Calculated properties

Crystal	Symmetry	System	Method	Remark	Result	expt.
Al₃As₅GaIn₃P₂	Cm	-	DFT (LDA)	doubtful: it includes the strain energy of another functional's geometry	ΔE_f -0.34 eV/atom	-
CrF₄Sr	I4/mcm	-	TASK	-	largest on-site spin moment 3.860 Bohr magnetons	-
C₃Nb₂Ti	C2/m	neutral Ti-on-Nb antisite defect (Ti_Nb) (site 2 of 3), relative to the pure elements, supercell of 36 atoms	DFT-r2SCAN	-	energy of formation -0.77 eV	-
AgAlCuTi(110)	P4mm	4.0 Å thick	DFT (LDA)	-	work function φ 4.21 eV	-
LiMgN (lithium magnesium nitride)	F-43m	(110) surface, 3.5 Å thick	WC	-	conduction band minimum below the vacuum level 1.95 eV	-
CuIn₅S₄Se₄	P-42m	neutral vacancy on the In sublattice (V_In) (next to 2 S and 2 Se), 28-atom supercell	DFT-HSE06	-	calculated energy of the lowest unoccupied state relative to the highest occupied state 0.000 eV; total spin magnetic moment of the cell 3 Bohr magnetons; largest on-site spin moment 0.415 Bohr magnetons	-
spinel zinc gallate	-	Se replacing Ga (Se_Ga), 1 out of 8	DD-r2SCANH	-	calculated largest spacing between adjacent energy levels near the Fermi level 3.314 eV; calculated energy of the lowest unoccupied state relative to the highest occupied state 3.314 eV; total spin magnetic moment of the cell 1 Bohr magnetons; largest on-site spin moment 0.379 Bohr magnetons	-
chalcopyrite silver aluminum diselenide	-	Ru replacing Ag (Ru_Ag), 1 out of 10	r2SCAN+D3(BJ)	-	total spin magnetic moment of the cell 3 Bohr magnetons; largest on-site spin moment 2.234 Bohr magnetons	-
Ca₂IrSn₈	P4/mmm	-	DFT-PBEsol	-	density of electronic states g(E) within roughly 0.4 eV on either side of the Fermi level 0.385 states/eV per atom	-
RhSb₂Zr₆	P31m	Pb replacing Sb (Pb_Sb), 1 out of 6	AM05	doubtful: it includes the strain energy of another functional's geometry	energy of substitution 1.49 eV	-
Rh4Pt5Zn	P4/mmm	(101) surface, 8.1 Å film	HISS	-	density of electronic states g(E) within roughly 0.2 eV on either side of the Fermi level 0.694 states/eV per atom	-
HfS₃Te₃Zr₂	P1	P replacing S (P_S) (next to 2 Hf and 1 Zr), 1 out of 12	HSE06+D3(BJ)	-	density of electronic states g(E) within roughly 0.4 eV on either side of the Fermi level 0.106 states/eV per atom	-
HfNi2Te3	C2/m	(001) surface, 14.2 Å film	DFT-HSE06	-	work function φ 4.96 eV	-
BaMgSi	Pnma	-	rSCAN	-	mean atomic volume 28.0 Å^3/atom	BaMgSi (P4/nmm): volume = 27.88 Å³/atom (diffraction)
Pt4Cu5	I4/mmm	-	DFT-r2SCAN	-	mean atomic volume 13.4 Å^3/atom	-
Mo₃Ti₅(110)	P4/mmm	6.7 Å thick	DFT-HSE06	doubtful: it includes the strain energy of another functional's geometry	specific surface energy 2.28 J m-2	-
AlGa₂InP₄	I-4	Se replacing P (Se_P), 1 out of 16	DFT-HSE06	-	energy of substitution 0.91 eV	-
AgCu3	Imma	(001) surface, 14.7 Å film	mBEEF	-	work function φ 4.52 eV	-
C₂Hf₃N₂Zr	R3m	-	DFT-PBEsol	-	density of electronic states g(E) within roughly 0.4 eV on either side of the Fermi level 0.230 states/eV per atom	-
MgO	P63mc	(11-20) surface, 4.9 Å film	DFT-PBEsol	-	E_vac − E_VBM 5.37 eV	MgO (Fm-3m): ionisation energy = 9.1 eV (UPS)
Pd₃Se₂(100)	Cmcm	3.6 Å thick	vdW-DF-C09	-	density of electronic states g(E) within roughly 0.2 eV on either side of the Fermi level 0.622 states/eV per atom	-
Li₃O₁₂SrTa₄	Im-3	Zn replacing Li (Zn_Li), 1 out of 6	WC	doubtful: it includes the strain energy of another functional's geometry	energy of substitution 3.10 eV	-
BiN₂STi₄(11-20)	P-6m2	4.8 Å thick	BEEF-vdW	doubtful: it includes the strain energy of another functional's geometry	specific surface energy 1.33 J m-2	-
Co5PdCu2O2	I4/mmm	-	DFT-r2SCAN	-	total magnetic moment per atom 0.79 μB/atom	-
GeK₂MgS₄(100)	C2	10.6 Å thick	DFT-HSE06	-	conduction band minimum below the vacuum level 2.83 eV	-
AsI₆MnTl	P312	neutral interstitial As (Asᵢ), 27-atom supercell	DFT (LDA)	-	total spin magnetic moment of the cell 14 Bohr magnetons; largest on-site spin moment 4.513 Bohr magnetons	-
TlCl (thallous chloride)	Fm-3m	(001) surface, 12.7 Å thick	SCAN	doubtful: it includes the strain energy of another functional's geometry	specific surface energy 0.08 J m-2	-
GaInPSb	P3m1	Ge replacing Ga (Ge_Ga), dopant: Ge, 11.1%	DFT-r2SCAN	-	unit-cell parameter a 4.264 Å; cell length c 6.974 Å; average distance from the dopant site to its 4 nearest neighbors 2.598 Å; relative change in volume per atom 0.822 %	-
Sr4Zn2N2AsP	Pm	-	PET-OMAD-S (machine-learned potential)	-	modulus of rigidity (Hill average) 33.20 GPa; Young's modulus (Voigt–Reuss–Hill average) 82.88 GPa; maximum phonon frequency at Γ (simulation cell) 588.9 1/cm; energy relative to the composition-weighted average of Sr₂ZnNAs and Sr₂ZnNP in their P21/m forms 1.644 meV/atom; isotropic Poisson ratio (VRH) 0.248; polycrystalline longitudinal elastic wave velocity v_l 4.575 km s⁻¹	-
Ba2Sr2Pd	P4/mmm	neutral Sr vacancy (10-fold site), 30-atom cell	DFT-r2SCAN	-	average outward movement of the atoms coordinating the defect site -1.704 Å; maximum host-atom displacement Δr_max 1.706 Å	-
CrZn4	I4/m	-	r2SCAN+rVV10	-	density of electronic states g(E) within roughly 0.2 eV on either side of the Fermi level 0.276 states/eV per atom; spin polarisation in the vicinity of the Fermi level -13.96 %; largest on-site spin moment 3.712 Bohr magnetons	-
LuVO₄ (lutetium orthovanadate)	C2/c	Ir replacing vanadium (Ir_V), 1 out of 4	DFT-HSE06	doubtful: it includes the strain energy of another functional's geometry	energy of substitution 8.37 eV	-